Formation energy: calculated and measured

cubic Y2O3 (Ia-3)
- calculated, HSE: -3.72 eV/atom
- calculated, DFT-LDA: -3.932 eV/atom
- calculated, r²SCAN: -3.871 eV/atom
- calculated, GGA-PBEsol: -3.656 eV/atom
- calculated, PBE0: -3.737 eV/atom
- expt.: -1905.3 kJ/mol, or -3.9494 eV/atom (formation enthalpy, 298 K)
- expt.: -1907 kJ/mol, or -3.953 eV/atom (formation enthalpy, 298 K)

RbBrO3 (R3m)
- calculated, r²SCAN: -0.679 eV/atom
- calculated, GGA-PBEsol: -0.772 eV/atom
- calculated, DFT-LDA: -0.813 eV/atom
- calculated, r²SCAN+rVV10: -0.735 eV/atom
- calculated, r²SCAN+D3(BJ)-ATM: -0.768 eV/atom
- expt.: -367.3 kJ/mol, or -0.7613 eV/atom (formation enthalpy, 298.15 K, National Bureau of Standards evaluation of thermochemical measurements)
- expt.: -367 kJ/mol, or -0.761 eV/atom (formation enthalpy, 298.15 K)
- expt.: -367.3 kJ/mol, or -0.7614 eV/atom (formation enthalpy)

alpha-BeSO4
- calculated, HSE: -1.922 eV/atom
- calculated, DFT-LDA: -2.173 eV/atom
- calculated, GGA-PBE: -1.813 eV/atom
- calculated, PBE0: -1.924 eV/atom
- calculated, r²SCAN: -1.979 eV/atom
- expt.: -288.05 kcal/mol, or -2.0818 eV/atom (formation enthalpy, α, 298 K)

CeOCl (P4/nmm)
- calculated, r²SCAN+U: -3.513 eV/atom
- calculated, r²SCAN+rVV10: -3.474 eV/atom
- calculated, r²SCAN: -3.422 eV/atom
- expt.: -1004 kJ/mol, or -3.469 eV/atom (formation enthalpy, 298 K)

Na5P3O10 (C2/c)
- calculated, r²SCAN: -2.42 eV/atom
- calculated, r²SCAN+rVV10: -2.451 eV/atom
- expt.: -1059.1 kcal/mol, or -2.5515 eV/atom (formation enthalpy, II, 298 K)
- expt.: -1054 kcal/mol, or -2.5392 eV/atom (formation enthalpy, form II, 298 K)

γ′-Ni3Al
- calculated, r²SCAN: -0.424 eV/atom
- calculated, GGA-PBEsol: -0.445 eV/atom
- calculated, GGA-PBE: -0.431 eV/atom
- calculated, HSE: -0.471 eV/atom
- calculated, PET-OMATPES (a learned potential that was trained on r²SCAN), at its own relaxed structure and not DFT's: -0.421 eV/atom
- expt.: -162 kJ/mol, or -0.4198 eV/atom (formation enthalpy, solution calorimetry)
- expt.: -36.6 kcal/mol, or -0.397 eV/atom (formation enthalpy, L1_2)

Hg3O2(SO4) (P3121)
- calculated, r²SCAN+rVV10: -0.931 eV/atom
- expt.: -932.4 kJ/mol, or -0.9664 eV/atom (formation enthalpy, schuetteite, 298.15 K)

AgOCN (P21/m)
- calculated, RPA@r²SCAN: -0.208 eV/atom
- calculated, r²SCAN+D4: -0.294 eV/atom
- calculated, r²SCAN: -0.285 eV/atom
- calculated, HSE06+D3(BJ): -0.213 eV/atom
- calculated, r²SCAN+rVV10: -0.29 eV/atom
- expt.: -95.4 kJ/mol, or -0.2472 eV/atom (formation enthalpy)
- expt.: -22.8 kcal/mol, or -0.247 eV/atom (formation enthalpy, cyanate, 298 K)
- expt.: -21.1 kcal/mol, or -0.229 eV/atom (formation enthalpy, cyanate, 298 K)